Formula; Symmetry; Case; Method; Remark; Calculated Eg [eV]; measured
AgCuSe4SnZn; C2; I-4-ordered; HSE12; -; 1.23; AgCuSe4SnZn (alloy, I-4): band gap = 1.12 eV (film)
Sc2W2BC2; P1; +1.6% biaxial strain in the (001) plane, other dimensions held; HSE06; -; 0.00; -
Cr3Ge2Mn3; R32; -; MS1; -; 0.00; -
Al2PAs; R3m; -; DD-RSH-CAM; -; 2.13; -
RbScGaF7; Imma; -; BLYP; -; 5.21; -
As4BeMgPbSn; C2; I-4-ordered; HSE06; -; 0.86; -
AlGaO3; C2/c; +1.6% biaxial strain parallel to (001); r2SCAN; -; 3.56; AlGaO3 (alloy, R-3c): band gap = 6.45 eV (film, XPS energy-loss onset)
C8MoSi4Ti3; R3m; under an applied pressure of 3 GPa; PBEsol; -; 0.00; -
Hf2VSe4Te2; C2/m; at 1.5 GPa; HSE06+D3(BJ); -; 0.00; -
CaMgGe; P-62m; -; PBE0; doubtful: the run may have ended in a false, metastable or unconverged electronic or spin state; 0.26; -
InPd3; Pm-3m; -; HSE12; -; 0.00; -
C7H9N; Fdd2; under an applied pressure of 1.5 GPa; rVV10; -; 3.69; -
K4CdCl6; R-3c; -3% biaxial strain in the (0001) plane; HSE06; -; 5.45; -
C14H14I6Sn; Cc; -; LDA; -; 0.55; -
Cu2InLaTe4; P2/m; at the lattice parameters of YInCu2Te4; PBEsol+SOC; -; 0.00; -
CuO8W2Y; P-1; -; GW (G0W0@r2SCAN); -; 2.55; -
AgO2Tl; R-3m; +2.4% biaxial strain parallel to (11-20); r2SCAN; -; 0.00; -
Cd2Se5Sn4Te; P3m1; at the lattice parameters of Pb2Sn4Se5Te; HSE06; -; 0.68; -
C7H4BrNS; P21; -; HSE06+D3; -; 3.45; -
Co4CuNi2Pt; P4mm; -; HSE06; doubtful: the cell isn't fully relaxed; 0.00; -
BaCd2Cs2Se4; C2/m; -; HSE06; -; 2.45; -
ZrAuIn; P-43m; -; HSEsol; -; 0.00; -
PtSe8Sn2Ti; P2/m; -; PBE0; -; 1.29; -
SeSn3Te2; P-3m1; P3m1 atomic arrangement with 17% mixed pairs; SOGGA; -; 0.00; -